Calculated properties

r2SCAN meta-GGA predicts that Ni3Pt13Cu2 (P31m) has an average volume per atom of 14.3 Å³/atom.

r2SCAN meta-GGA gives BiAuNb₆ (Pmma, #51) an average volume per atom of 20.5 Å³/atom.

r2SCAN meta-GGA predicts that Rb₃AsSe₄ (Pnma, #62) has an average volume per atom of 35.2 Å³/atom.

B3LYP predicts that SnAl₁₆Cu₁₆Te₁₅S₁₆ (P1, #1) has an average volume per atom of 23.9 Å³/atom.

r²SCAN+rVV10 predicts that Mg4VS5 (I4/m) has an average volume per atom of 17.2 Å³/atom.

r²SCAN+D4 predicts that LiB₂C₂ (R-3m, #166) has an average volume per atom of 8.3 Å³/atom.

r2SCAN meta-GGA predicts that Pd₇Y₃Si₉ (C2, #5) has an average volume per atom of 17.7 Å³/atom.

r2SCAN meta-GGA predicts that Nb₃BiO₁₀ (P-1, #2) has an average volume per atom of 12.4 Å³/atom.

r2SCAN meta-GGA predicts that Y4ON3 (Pm-3m) has an average volume per atom of 14.4 Å³/atom.

HSEsol gives La₂O₂Te (I4/mmm, #139) an average volume per atom of 21.6 Å³/atom. In experiments on it, the volume is 22.13 Å³/atom (diffraction).

r2SCAN meta-GGA predicts that Sr2LaV2O7 (C2/m) has an average volume per atom of 12.6 Å³/atom.

r2SCAN meta-GGA predicts that PdY₅Ge₂ (Cmcm, #63) has an average volume per atom of 25.3 Å³/atom.

r²SCAN+rVV10 predicts that TaSe₂ (R-3m, #166) has an average volume per atom of 22.2 Å³/atom. When TaSe2 (P63/mmc) is measured, the volume is 21.58 Å³/atom (diffraction).

r²SCAN+U predicts that alpha-quartz SiO₂ (P3₂21, #154) has an average volume per atom of 12.6 Å³/atom. In the lab, it shows a volume of 12.62 Å³/atom (diffraction).

r2SCAN meta-GGA gives Sn₁₂GdSr₂NaO₁₆ (Pm, #6) an average volume per atom of 18.5 Å³/atom.

r2SCAN meta-GGA gives MoWO₆ (P3m1, #156) an average volume per atom of 15.3 Å³/atom.

r2SCAN meta-GGA predicts that double perovskite SmBa₂SbO₆ has an average volume per atom of 15.6 Å³/atom. In experiments on SmBa2SbO6 (Fm-3m), the volume is 15.37 Å³/atom (diffraction).

r²SCAN+U+rVV10 predicts that CuCr₂O₈H₂ (P2₁/c, #14) has an average volume per atom of 11.8 Å³/atom.

r2SCAN meta-GGA predicts that PtNiSi₄ (P4/mmm, #123) has an average volume per atom of 14.5 Å³/atom.

r2SCAN meta-GGA gives GaZn₂Li₄SbSe₂S₆ (C2, #5) an average volume per atom of 21.6 Å³/atom.

r2SCAN meta-GGA predicts that Ta₄LiB₅ (Cmcm, #63) has an average volume per atom of 11.1 Å³/atom.

r²SCAN+rVV10 gives Ga₃AsS₃ (Cm, #8) an average volume per atom of 21.4 Å³/atom.

r2SCAN meta-GGA predicts that Pt₂Ca₄Si (P4/mmm, #123) has an average volume per atom of 24.8 Å³/atom.

r²SCAN+rVV10 predicts that Bi2Se3 (P21/m) has an average volume per atom of 30.6 Å³/atom. Experimentally, Bi2Se3 (R-3m) has a volume of 28.38 Å³/atom (diffraction).

DFT (PBEsol) predicts that Zr₈Ga₃Si₅Te₈ (P-4m2, #115) has an average volume per atom of 20.6 Å³/atom.

r2SCAN meta-GGA predicts that In₁₅CdO₂₄ (P2/c, #13) has an average volume per atom of 13.2 Å³/atom.

r²SCAN+rVV10 gives TaLi₁₁RbSb₃S₁₆ (P2₁, #4) an average volume per atom of 22.9 Å³/atom.

r2SCAN meta-GGA gives Ba₂PN₃ (Cmcm, #63) an average volume per atom of 17.3 Å³/atom.

r2SCAN meta-GGA predicts that GaZnCa₂ (P2₁/m, #11) has an average volume per atom of 25.9 Å³/atom.

HSE06 hybrid DFT gives Bi2(TeO3)2IBr (P21/c) an average volume per atom of 21.8 Å³/atom.

r2SCAN meta-GGA gives TiSi₂ (Immm, #71) an average volume per atom of 13.9 Å³/atom. In experiments on TiSi2 (Fddd), the volume is 14.14 Å³/atom (diffraction).

r2SCAN meta-GGA gives HfAl4C4 (P-6m2) an average volume per atom of 11.7 Å³/atom.